Crystal & Symmetry & Case & Theory & Result & expt. \\
\hline
GaO & Pbca, No. 61 & - & DFT-HSE06 & computed band-gap energy 3.11 eV & - \\
LiMgInF6 & P321 & - & r²SCAN, with faces that a learned potential relaxed and DFT didn't & nanoparticle formation energy ΔE$_f$ at a size of 5 nm, using slab models relaxed only with a machine-learned interatomic potential -3.166 eV atom⁻¹ & - \\
Ti2Al5Ge & Cmmm & - & DFT-r2SCAN & volume 15.6 Å^3/atom & - \\
Hf$_2$Zr$_5$B$_4$N$_4$ & R-3m, No. 166 & - & DFT-r2SCAN & E$_{form}$ -1.45 eV atom⁻¹ & - \\
BeGeN$_2$ & Pmc2$_1$, No. 26 & - & DFT-r2SCAN & volume 9.2 Å^3/atom & - \\
LuGaO$_3$ & P6$_3$cm, No. 185 & - & DFT-HSE06 & computed minimum direct energy gap 4.60 eV; computed energy gap including spin-orbit interaction 4.56 eV & - \\
Sr3TaF11 & Fmmm & - & r²SCAN+rVV10 & D$_{calc}$ 5.20 g/cc; decomposition energy (negative if stable) 32 meV atom⁻¹; E$_{coh}$ 5.57 eV atom⁻¹ & - \\
Na$_3$Cd$_2$SbO$_6$ (11-1) surface & C2/m, No. 12 & - & DFT-r2SCAN & surface formation energy 0.95 J/m2 & - \\
NdMgSi$_2$ & I4$_1$/amd, No. 141 & - & DFT-r2SCAN & E$_{form}$ -0.58 eV atom⁻¹ & - \\
Ca$_3$V$_2$O$_8$ & I4$_1$22, No. 98 & - & DFT-r2SCAN & bulk modulus B 85 GPa & Ca3V2O8 (trigonal whitlockite-related, R3c): bulk modulus = 69 GPa (296 K, high-pressure synchrotron powder XRD) \\
WMoTeSe$_3$ (11-20) surface & P3m1, No. 156 & - & DFT-r2SCAN & surface formation energy 1.43 J/m2 & - \\
KAlTaO$_3$F$_3$ & I2$_1$2$_1$2$_1$, No. 24 & - & DFT-r2SCAN & volume 14.4 Å^3/atom & - \\
NaBNH5 & Pbca & - & r²SCAN+rVV10 & bulk modulus B 16 GPa & - \\
GdY$_{17}$Ga$_6$O$_{36}$ (11-2) surface & Cm, No. 8 & - & DFT-r2SCAN & surface formation energy 1.21 J/m2 & - \\
SrB12O19 & Pmn21 & compare: mixture & DFT (LDA) & DFT-LDA atomic volume 7.58 Å^3/atom; E$_{form}$ calculated within the LDA -2.823 eV atom⁻¹ & - \\
Mn$_2$NbGa (001) surface & Cmcm, No. 63 & - & DFT-r2SCAN & surface formation energy 1.73 J/m2 & - \\